Simulation summary

Within rSCAN, ordered InP0.5Sb0.5 [P-4m2, tetragonal] (under 3 GPa) is found to have a volume of 28.8 Å³/atom.

Within r2SCAN+D3(BJ), InGaSSe [R3m] (+1.5% uniaxial strain along [11-20]) is found to have a volume of 25.6 Å³/atom.

La2CCl [R-3m, rhombohedral] was studied in DFT (PBEsol), where its density of states within about 0.2 eV of the Fermi level equals 0.387 states/eV per atom, its mean Fermi velocity equals 4.981 10⁵ m/s, its Drude plasma energy (mean over directions) equals 3.648 eV, its Drude plasma energy (in the basal plane) equals 4.238 eV, its Drude plasma energy (along c) equals 2.002 eV and its resistivity times mean free path, ρλ (mean over directions) equals 20.49 10⁻¹⁶ Ω m².

Within DFT (PBE), MoTaSTe3 [P3m1] is found to have a density of states within about 0.2 eV of the Fermi level of 0.603 states/eV per atom.

Within DFT (PBE), cubic barium titanate is found to have a lowest optical phonon at the zone centre (negative if imaginary) of -247.5 cm⁻¹, a mean electronic relative permittivity of 6.782, a long-wavelength refractive index (mean over directions) of 2.604 and a birefringence (extraordinary less ordinary index) of 0.000. In experiments on BaTiO3 (Pm-3m), the refractive index is 2.4 (cubic, single crystal, approximate, above Curie point, interferometry). In experiments on BaTiO3 (P4mm), the electronic permittivity is 5.4. In experiments on BaTiO3 (tetragonal, P4mm), the size of the birefringence is 0.072 (single crystal, at 546.1 nm).

Within PBE+D3(BJ), PtZrS4 [P-3m1] is found to have a density of 5.866 g/cm³, a mean distance to the nearest neighbour of 2.472 Å, a lattice constant a of 3.594 Å, a lattice constant c of 20.98 Å and a mean distance from the Pt site to its 6 nearest neighbours of 2.396 Å.

GaBP2 [R3m, rhombohedral] (+0.5% [0001] uniaxial strain) was studied in DFT (PBEsol), where its lattice constant a equals 3.506 Å, its lattice constant c equals 17.67 Å, its density equals 3.774 g/cm³, its mean distance to the nearest neighbour equals 2.071 Å, its shortest distance from B to its first shell of neighbours equals 1.962 Å and its longest distance from B to its first shell of neighbours equals 2.113 Å.

c-hafnium oxide was studied in WC, where its hole mass (harmonic mean over directions) equals 0.720 m_e.

Within PET-MAD-S 1.6 (machine-learned potential), TlReS4 [I41/amd, tetragonal] is found to have a volume of 29.6 Å³/atom.

TiTaSi2 [Pmmm, orthorhombic] was studied in PET-MAD-S 1.6 (machine-learned potential), where its formation energy equals -0.37 eV/atom.

Within DFT (PBEsol), ordered AlP0.75As0.25 [Amm2, orthorhombic] is found to have a volume of 21.1 Å³/atom.

Within PET-OMAD-S (machine-learned potential), TaNb2WC2 [P3m1, trigonal] (ordered P3m1 structure with 20% unlike-atom pairs) is found to have a volume of 13.4 Å³/atom.

Within DFT (PBEsol), GeHfO4 [F-43m] is found to have a lowest optical phonon at the zone centre (negative if imaginary) of 37.89 cm⁻¹, a mean electronic relative permittivity of 2.298, a long-wavelength refractive index (mean over directions) of 1.516 and a birefringence (extraordinary less ordinary index) of 0.000.

ordered NaTa0.5Nb0.5O3 [R3, rhombohedral] (+1% [0001] uniaxial strain) was studied in DFT (PBE), where its lattice constant a equals 5.532 Å, its lattice constant c equals 13.96 Å, its density equals 5.598 g/cm³, its mean distance to the nearest neighbour equals 2.023 Å, its shortest distance from O to its first shell of neighbours equals 1.913 Å and its longest distance from O to its first shell of neighbours equals 2.104 Å.

Fe2CoPt2Ir3 [Pmm2] (-1% biaxial strain in the (010) plane) was studied in DFT (PBEsol), where its lattice constant a equals 3.674 Å, its lattice constant b equals 3.839 Å, its lattice constant c equals 7.450 Å, its density equals 17.98 g/cm³, its mean distance to the nearest neighbour equals 2.587 Å and its shortest distance from Fe to its first shell of neighbours equals 2.556 Å.

Within DFT (PBEsol), TiTaMo2 [Imm2, orthorhombic] is found to have a longest distance from Mo to its first shell of neighbours of 2.772 Å.

Within DFT (PBEsol), ordered Si0.5Sn0.5 [P3m1, trigonal] (-2% isotropic strain within the (11-20) plane) is found to have a volume of 26.2 Å³/atom.

Ta2SiS [Amm2, orthorhombic] was studied in PET-OMat-S (machine-learned potential), where its volume equals 16.7 Å³/atom.

SrPbTi2O6 [Pmm2, orthorhombic] (+1.6% isotropic strain within the (100) plane) was studied in MACE-MPA-0 (machine-learned potential), where its energy relative to the unstrained cell equals 2.778 meV/atom and its mean in-plane stress, positive in tension equals 2.008 GPa.

VFe2Si [Fm-3m] (on the lattice of MnFe2Si) was studied in DFT (PBEsol), where its magnetic moment equals 0.19 μB/atom.

NbSi3C2Ge2 [P3m1, trigonal] (at the lattice parameters of PbSi3C2Ge2) was studied in rev-vdW-DF2, where its mean distance to the nearest neighbour equals 2.141 Å and its mean distance from the Nb site to its first shell of neighbours equals 2.872 Å.

Ca2ZrTiO6 [P4/mmm] was studied in hybrid DFT (HSE06), where its calculated smallest direct gap equals 3.603 eV.

Within DFT (PBE), cubic SRO (remark: doubtful) is found to have a density of states within about 0.2 eV of the Fermi level of 0.548 states/eV per atom and a largest spin moment on one atom of 1.014 μB. In experiments on SrRuO3 (Pnma), the ordered moment is 1.4 μB (for Ru, at a low temperature, by neutron diffraction, on a powder).

A sheet of VOBr was studied in LDA+U, where its ionization potential equals 6.46 eV.